Simulation summary

At the SCAN level, NbIrNiAl in P42/mmc (remark: doubtful: it includes the strain energy of another functional's geometry) shows a formation energy of -0.59 eV per atom. At the r2SCAN+D3(BJ) level, monoclinic SO4 in C2/c, no. 15 shows a volume of 14.7 Å³ per atom. Measurements on SO4 (F-43m) find a volume of 17.67 Å³/atom (diffraction). According to r2SCAN+rVV10, tetragonal Mn3NbFe2 in P4/mmm, no. 123 has a density of states within about 0.2 eV of the Fermi level of 1.027 states/eV per atom, a spin polarisation near the Fermi level of -61.13 % and a largest spin moment on one atom of 3.424 μB. At the DSH level, monoclinic NaH2I in P2_1/m, no. 11 shows a computed smallest direct gap of 7.234 eV. At the r2SCAN level, tetragonal Pb2SnZnS4 in P4/mmm, no. 123 shows an onset of strong absorption (10 per μm) of 1.729 eV, a reflectance at 589 nm of 45.98 %, a refractive index at 589 nm of 4.840, an extinction coefficient at 589 nm of 1.317, a refractive index at 193 nm of 1.145 and an extinction coefficient at 193 nm of 1.819. According to HSE06, hexagonal InBr2I in P6_3/mmc, no. 194 has a density of 3.321 g/cm³, a mean distance to the nearest neighbour of 2.869 Å and a mean distance from the In site to its 6 nearest neighbours of 3.380 Å. At the r2SCAN+D3(BJ)-ATM level, cubic Cs2SeI6 in Fm-3m, no. 225 shows an electron effective mass of 0.25 electron masses. According to HSE06, orthorhombic Ti2VAu in Ama2, no. 40 has a computed band gap of 0.00 eV.